When Sc4Sb3Se (space group Pm-3m) (on the lattice of Sc4As3Se) is calculated with r²SCAN, the electron-phonon mass enhancement parameter λ is 0.184 and the conduction-electron mean free path at 300 K is 15.18 nm.

We ran r²SCAN on tetragonal barium disulfide (space group #140) (+0.5% equibiaxial strain in (001)) and found that its strain energy is 0.323 meV/atom and its mean biaxial stress (tension positive) is 0.472 GPa.

When MoRu3RhAl3 (space group Amm2) is calculated with BLYP, the calculated Eg is 0.00 eV.

When hexagonal CuRuNb (space group #194) is calculated with GGA-PBEsol, the ab-plane ρ × λ is 15.52 10⁻¹⁶ Ω m², the out-of-plane (c-axis) ρλ product is 11.36 10⁻¹⁶ Ω m², the ν (Hill average) is 0.367, the longitudinal wave velocity of the polycrystalline aggregate is 5.708 km/s, the polycrystalline transverse sound velocity is 2.613 km/s and the elastic Debye temperature θD is 363.4 K.

We ran HSE on scheelite-type CaMoO4 (space group I41/a) and found that its calculated Eg is 4.88 eV. As measured, it has a band gap of 4.76 eV (single crystal, optical absorption edge).

When monoclinic ordered BaSi0.5Ge0.5O3 (space group #4) is calculated with r²SCAN (remark: doubtful), the hole effective mass (harmonic mean over directions) is 4.676 m_0.

When tetragonal Ga2Ir2Gd (space group #139) is calculated with PBEsol+U+SOC, the total magnetic moment per atom is 1.43 μB/atom.

We ran r2SCAN+D3(BJ) on cubic IrNaCs2Cl6 (space group #225) (+1.6% axial strain in the [110] direction) and found that its strain energy is 0.785 meV/atom and its stress along the uniaxial loading direction (positive for tension) is 0.577 GPa.

When orthorhombic Zn6MgO7 (space group #44) is calculated with r²SCAN, the cell parameter a is 3.224 angstrom, the unit cell dimension b is 22.54 angstrom, the c-axis length is 4.545 angstrom, the density ρ is 5.315 g/cm³, the mean nearest-neighbour distance is 1.968 angstrom and the average distance d_avg from Zn to the 4 nearest atoms is 1.973 angstrom.

We ran DFT-LDA on tetragonal ordered NaAgBr1.5I0.5 (space group #123) (remark: doubtful: the gap is so narrow that the bands may be inverted) and found that its effective mass of electrons is 0.20 m_0.

We ran GGA-PBEsol on monoclinic Pb3S2Se (space group #15) and found that its average volume per atom is 26.6 Å³/atom.

When ZnIn2SnO6 (space group R-3) is calculated with DD-RSH-CAM, the calculated smallest direct gap is 4.146 eV.